{"compound": "tetragonal GaRuSc2", "space_group": "P4/mmm", "system": "external pressure of 1.5 GPa", "method": "PET-OMat-S (machine-learned potential)", "atomic volume [A^3/atom]": 17.6}
{"compound": "monoclinic Bi3SbS3Te3", "space_group": "Pm", "system": "-2.4% uniaxial deformation along [010], cell otherwise fixed", "method": "r²SCAN+D3(BJ)", "remark": "without LO-TO splitting", "highest Γ-point phonon frequency [cm-1]": 242}
{"compound": "tetragonal ZnCd2STe2", "space_group": "I-4m2", "method": "DFT (PBEsol)", "formation energy from the elements [eV/atom]": -0.45}
{"compound": "tetragonal cadmium indium sulfide", "space_group": "I-42m", "system": "+4.5% shear, axes [001] and [100]", "method": "DFT (r2SCAN)", "average nearest-neighbor distance ⟨dNN⟩ [Å]": 2.488, "shortest In–neighbor distance in the first coordination shell [Å]": 2.479, "distance from In to its farthest first-shell neighbor [Å]": 2.485}
{"compound": "monoclinic ordered Hg0.75Mg0.25S0.25Se0.75", "space_group": "Pm", "method": "DFT (PBEsol)", "shear modulus (VRH average) [GPa]": 13.81, "Hill Young's modulus EH [GPa]": 38.02, "highest zone-center phonon frequency of the computed cell [cm-1]": 320.9, "νH": 0.376, "longitudinal acoustic velocity (polycrystalline average) [km/s]": 3.193, "aggregate shear-wave velocity VS [km/s]": 1.423}
{"compound": "rhombohedral NiCo3AgNb", "space_group": "R3m", "method": "vdW-DF-cx", "electronic density of states near the Fermi level (within about 0.2 eV) [states/eV per atom]": 1.074, "spin polarisation of the electronic states near the Fermi level [%]": -46.52, "highest spin moment of any atom [Bohr magnetons]": 0.993}
{"compound": "hexagonal GaTe", "space_group": "P63/mmc", "system": "+3.6% shear strain between [11-20] and [1-100]", "method": "DFT (LDA)", "remark": "doubtful: the gap is so narrow that the bands may be crossed or inverted", "calculated energy gap [eV]": 0.02, "lab value": "GaTe (P63/mmc): smallest direct gap = 1.45 eV (film, optical transmission)"}
{"compound": "tetragonal ordered GaP0.8Sb0.2", "space_group": "I-4", "method": "PET-OMat-S (machine-learned potential)", "atomic volume [A^3/atom]": 22.4}
{"compound": "rhombohedral RuSrBa2O6", "space_group": "R-3", "method": "SCAN+rVV10", "remark": "not the ground state", "magnetic moment [μB/atom]": 0.20}
{"compound": "orthorhombic PtRuO4", "space_group": "Cmmm", "system": "external pressure of 6 GPa", "method": "HSE12s+SOC", "atomic volume [A^3/atom]": 10.2}
{"compound": "monoclinic copper germanium sulfide", "system": "+1.5% equibiaxial strain in (001)", "method": "HISS", "atomic volume [A^3/atom]": 18.8}
{"compound": "trigonal AlB7N8", "space_group": "P3m1", "system": "-0.5% equibiaxial strain in (0001)", "method": "DFT (PBEsol)", "calculated smallest direct gap [eV]": 4.079}
{"compound": "hexagonal Cd3AgLa2", "space_group": "P-6m2", "system": "keeping the La2AgIn3 lattice", "method": "PBEsol+SOC", "electronic density of states near the Fermi level (within about 0.2 eV) [states/eV per atom]": 1.058}
{"compound": "Na2YAgI5Br", "space_group": "P1", "method": "DFT (PBEsol)", "remark": "doubtful: the cell and its end members may not have kept one structure", "mixing energy relative to Na2YAgI6 and Na2YAgBr6 in the R3 structure [meV atom⁻¹]": -6.076}
{"compound": "tetragonal ZnFr2F4", "space_group": "I4/mmm", "method": "hybrid DFT (HSE06)", "formation energy from the elements [eV/atom]": -2.62}
{"compound": "AlInSbBi", "space_group": "Pmm2", "system": "-2.4% biaxial strain in the (010) plane", "method": "DFT (r2SCAN)", "remark": "without LO-TO splitting", "highest Γ-point phonon frequency [cm-1]": 305}
{"compound": "tetragonal SbB3As4", "space_group": "P-4m2", "method": "DFT (PBEsol)", "lowest Γ-point phonon frequency excluding acoustic modes (imaginary reported as negative) [cm-1]": -30.69}
{"compound": "monoclinic In3BAs3Sb", "space_group": "Pm", "method": "DFT (PBEsol)", "bulk modulus [GPa]": 57}
{"compound": "monoclinic Bi2InSc6S3", "space_group": "C2/m", "system": "keeping the Sc6InGa2S3 lattice", "method": "hybrid DFT (HSE06)", "calculated energy gap [eV]": 0.00}
{"compound": "rhombohedral ordered Sn0.2Ge0.8S0.2Se0.8", "space_group": "R3m", "system": "uniaxial strain ε = -3% along [0001]", "method": "DFT (LDA)", "remark": "doubtful: it relaxed to a cell whose proportions differ from the given one's by over 8%", "calculated energy gap [eV]": 0.28}
{"compound": "tetragonal Cu2BeSiTe4", "space_group": "I-42m", "method": "mBEEF", "hole effective mass mh* harmonically averaged over directions [m_0]": 0.232}
{"compound": "Ca2AuZn6", "space_group": "P-3m1", "method": "optB88-vdW", "remark": "doubtful", "electronic density of states near the Fermi level (within about 0.2 eV) [states/eV per atom]": 0.448}
{"compound": "HfCo2Ga", "space_group": "Fm-3m", "method": "r²SCAN+SOC", "magnetic moment [μB/atom]": 0.26, "lab value": "saturation moment per atom = 0.15 μB"}
{"compound": "monoclinic SnCdGeO2Br2", "space_group": "Cm", "method": "DD-RSH-CAM", "calculated energy gap [eV]": 3.61}
{"compound": "RuCu", "space_group": "P4/mmm", "method": "DFT (PBEsol)", "electronic density of states near the Fermi level (within about 0.2 eV) [states/eV per atom]": 1.336, "average vF [10⁵ m/s]": 3.852}
{"compound": "tetragonal Ru3Ta2Hf", "space_group": "P4/mmm", "method": "DFT (PBEsol)", "electronic density of states near the Fermi level (within about 0.2 eV) [states/eV per atom]": 1.079, "Drude plasma energy ħω_p averaged over directions [eV]": 4.870, "unscreened plasma energy in the basal plane [eV]": 5.317, "ħω_p,c [eV]": 3.822, "orientationally averaged ρλ figure of merit [10⁻¹⁶ Ω m²]": 8.684, "ρλ figure of merit for basal-plane transport [10⁻¹⁶ Ω m²]": 7.153}
{"compound": "monoclinic BiAcRb2S4", "space_group": "P2/m", "method": "DD-RSH-CAM", "calculated smallest direct gap [eV]": 3.337}
{"compound": "tetragonal AlBP2", "space_group": "P-4m2", "system": "uniaxial strain ε = -1.5% along [110]", "method": "DFT (r2SCAN)", "atomic volume [A^3/atom]": 15.7}
{"compound": "cubic Al2Sc6CN", "space_group": "Fm-3m", "system": "uniaxial strain ε = +2.4% along [111]", "method": "DFT (PBEsol)", "atomic volume [A^3/atom]": 17.5}
{"compound": "MnNiPtAl", "space_group": "F-43m", "method": "WC", "atomic volume [A^3/atom]": 13.2}
{"compound": "trigonal ordered Ga0.75Al0.25As0.5Sb0.5", "space_group": "P3m1", "method": "DFT (r2SCAN)", "remark": "without LO-TO splitting", "highest Γ-point phonon frequency [cm-1]": 354}
{"compound": "cubic methane", "space_group": "I-43m", "method": "r²SCAN+D3(BJ)", "remark": "doubtful: two programs disagree under rVV10", "lowest Γ-point phonon frequency excluding acoustic modes (imaginary reported as negative) [cm-1]": 187.7}